First-principles data

Compound  Space group  System  Method  Remark  Result  lab value
calcia  -  -  r2SCAN meta-GGA  -  m_e* 0.57 m_0  CaO (phase not stated): electron mass = 0.5 m_e (700 K, Hall mobility)
TiTa3Nb2Ru6  P4mm  -  optB88-vdW  -  V/N 15.9 Å³/atom  -
CdI2-type SiS2  P-3m1  +2.25% shear strain between [0001] and [11-20]  DFT (PBEsol)  -  calculated electronic band gap 1.28 eV  -
Cd4SeSTe2  Aem2  -  Stillinger-Weber (force field)  without LO-TO splitting  highest Γ-point phonon frequency 340 cm-1  -
Sc2PSe  Pmmn  -  optB86b-vdW  -  V/N 19.3 Å³/atom  -
InAl4N2As3  R3m  -  PET-OMat-S (machine-learned potential)  -  elastic stiffness c44 30.89 GPa; Poisson's ratio ν_H in the Hill approximation 0.351; empirical Vickers hardness estimate 3.961 GPa; aggregate compressional wave velocity V_P 5.229 km s⁻¹; polycrystalline transverse sound velocity 2.503 km s⁻¹; Debye temperature from elastic constants 314.8 K  -
ZrAu3  Pmmn  (010) plane strained biaxially by +3%  r2SCAN+SOC  -  density of electronic states g(E) within roughly 0.2 eV on either side of the Fermi level 0.491 states/eV per atom; energy difference ΔE with respect to the unstrained lattice 19.41 meV per atom; half-trace of the in-plane stress tensor (compression negative) 5.586 GPa  -
C4Te6  P21/c  -  DFT-LDA  doubtful: it includes the strain energy of another functional's geometry  formation energy from the elements 0.93 eV per atom  -
NiCu4Ag2In2  C2/m  -  r2SCAN meta-GGA  -  ρ_calc 9.515 g/cm3; mean nearest-neighbour (NN) spacing 2.574 Å; unit cell dimension a 9.554 Å; b 3.233 Å; c-axis lattice parameter 9.070 Å; β (conventional cell) 109.1 °  -
NiIrGe2  P2_1/c  (001) plane strained biaxially by -0.75%  r2SCAN meta-GGA  -  calculated electronic band gap 0.00 eV  -
MnBAsO  Pmc2_1  under an applied pressure of 6 GPa  r2SCAN meta-GGA  -  magnetic moment per atom 0.00 μ_B/atom  -
ScTiPbN  P-6m2  -  DFT (PBEsol)  -  calculated electronic band gap 0.00 eV  -
orthorhombic Ti3Sn  -  (001) plane strained biaxially by -3%  r2SCAN meta-GGA  -  distance from Ti to its farthest first-shell neighbor 2.970 Å; ε_⊥ (normal to the (001) plane) 1.923 %  -
Ta3B2  P4/mbm  uniaxial strain ε = +0.5% along [100]  r2SCAN-L  -  calculated electronic band gap 0.00 eV  -
MgVO3  Cmcm  +2.4% biaxial strain in the (100) plane  DFT (PBEsol)  -  V/N 14.4 Å³/atom  unstrained MgVO3 (Cmmm): volume = 13.88 Å³/atom (diffraction)
SnC  Imm2  -  r2SCAN+rVV10  doubtful: it relaxed to a cell whose proportions differ from the given one's by over 8%  density of electronic states g(E) within roughly 0.2 eV on either side of the Fermi level 0.286 states/eV per atom  -
La4Rh2Cu3Au  Cm  (001) plane strained biaxially by +1%  r2SCAN meta-GGA  -  density of electronic states g(E) within roughly 0.2 eV on either side of the Fermi level 0.579 states/eV per atom  -
Ga6Al2Se5S3  P3m1  under an applied pressure of 3 GPa  r2SCAN+D3(BJ)  -  V/N 21.7 Å³/atom  -
LaAlRu2O6  R3  constrained to the LaScRu2O6 lattice  HSE03  -  magnetic moment per atom 0.20 μ_B/atom  -
CoPt2In3  P-3m1  -  PET-OMat-S (machine-learned potential)  -  formation energy from the elements -0.20 eV per atom  -
Na2ZnMnCl6  R3  constrained to the Na2CdMnCl6 lattice  r2SCAN meta-GGA  -  magnetic moment per atom 0.50 μ_B/atom  -
Y2NbCu6  P6/mmm  -  PET-OMat-S (machine-learned potential)  -  frequency of the lowest Γ-point optical mode (negative values denote imaginary frequencies) 90.16 cm-1  -
TiMn2Cd  P4/mmm  -  WC  doubtful  magnetic moment per atom 0.96 μ_B/atom  -
Fe5PtPdNi  Immm  -  EAM (force field)  -  V/N 12.2 Å³/atom  -
TaZnIn2  P4/mmm  -  optB88-vdW  -  calculated electronic band gap 0.00 eV  -
Ti2HfC  P6_3/mmc  -  r2SCAN meta-GGA  without LO-TO splitting  highest Γ-point phonon frequency 605 cm-1  -
TaPb2  Fddd  uniaxial strain ε = +2% along [010]  OFR2  -  density of electronic states g(E) within roughly 0.4 eV on either side of the Fermi level 0.555 states/eV per atom  -
Sc6HfZrO2  Cm  -  DFT-LDA  -  density of electronic states g(E) within roughly 0.2 eV on either side of the Fermi level 1.164 states/eV per atom  -
Mg3Al2SiO8  Cm  +1% biaxial (010) strain at constant perpendicular cell length  r2SCAN meta-GGA  -  hole eff. mass (directional harmonic avg.) 3.475 m_0; energy difference ΔE with respect to the unstrained lattice 2.004 meV per atom; half-trace of the in-plane stress tensor (compression negative) 3.668 GPa  -
ScBiO4  Cmmm  +1% biaxial strain in the (010) plane  HSE06 hybrid DFT  -  calculated E_g^dir 1.682 eV; median photon energy of the optical transitions 8.362 eV; energy difference ΔE with respect to the unstrained lattice 3.412 meV per atom; half-trace of the in-plane stress tensor (compression negative) 4.618 GPa  -
InGaAl8As4P6  Pm  -  DFT (PBEsol)  doubtful  m_e* 0.34 m_0  -
U3ReO12  Im-3m  (110) plane strained biaxially by +0.75%  r2SCAN meta-GGA  -  V/N 17.0 Å³/atom  -